Compound; Space group; System; Method; Remark; ΔEf [eV per atom]; experimental value
hexagonal Si3Sb4; P63/m; -; PBEsol+D3; doubtful: it includes the strain energy of another functional's geometry; 0.4; -
monoclinic Al4PAs3; Pc; -; PBE+D3; doubtful: it includes the strain energy of another functional's geometry; -0.5; -
monoclinic InGa2Al3N6; Pm; -; DFT-PBEsol; -; -0.9; -
TaCrC2; P4/mmm; -; DFT-PBE; -; -0.2; -
trigonal CuBiNF; P3m1; -; DFT-PBEsol; -; -0.2; -
Mo2S3Se; P-6m2; P-6m2 order with 15% unlike pairs; DFT (LDA); doubtful: it includes the strain energy of another functional's geometry; -1.1; -
trigonal TaW5CN5; P3m1; -; PET-OMAD-S (machine-learned potential); -; -0.2; -
trigonal CdZnSe2; P3m1; -; DFT (LDA); -; -0.5; -
rhombohedral PtCu3; R-3m; -; DFT-PBEsol; -; -0.1; PtCu3 (Pm-3m): formation enthalpy -43.19 kJ/mol (powder, direct synthesis calorimetry)
trigonal HfPtSe4; P-3m1; -; DFT (LDA); -; -0.9; -
trigonal CoRuCu; P3m1; -; DFT-PBE; doubtful: it includes the strain energy of another functional's geometry; 0.2; -
trigonal SnGeSi2O8; P3m1; -; DFT-PBEsol; -; -2.0; -
orthorhombic LuCoSi; Pnma; -; DFT-PBE; -; -0.8; -
tetragonal HfMoSe4; P-4m2; -; DFT-PBE; -; -0.5; -
hexagonal lanthanum gallate; P63/mmc; -; SevenNet-l3i5 (machine-learned potential); -; -2.6; -
rhombohedral Pd3Zn; R-3m; -; PET-OMat-S (machine-learned potential); -; -0.3; -
cubic Os4AlGaO8; F-43m; -; DFT (r2SCAN); -; -0.9; -
orthorhombic Ge2Si3; Imm2; -; DFT-PBEsol; -; 0.0; -
Ba2YAg3O6; P4/mmm; -; SevenNet-l3i5 (machine-learned potential); -; -1.6; -
monoclinic LaSc4InN6; C2/m; -; rSCAN; doubtful: it includes the strain energy of another functional's geometry; -1.6; -
tetragonal InGa4As5; I-4; -; DFT-PBEsol; -; -0.3; -
monoclinic CoPt3Si4; Pm; -; LAK; doubtful: it includes the strain energy of another functional's geometry; -0.5; -
tetragonal Li6SiWTe8; P-42m; -; DFT-PBE; -; -0.5; -
NiFe; P4mm; started as P4mm; PET-OMat-S (machine-learned potential); -; 0.0; -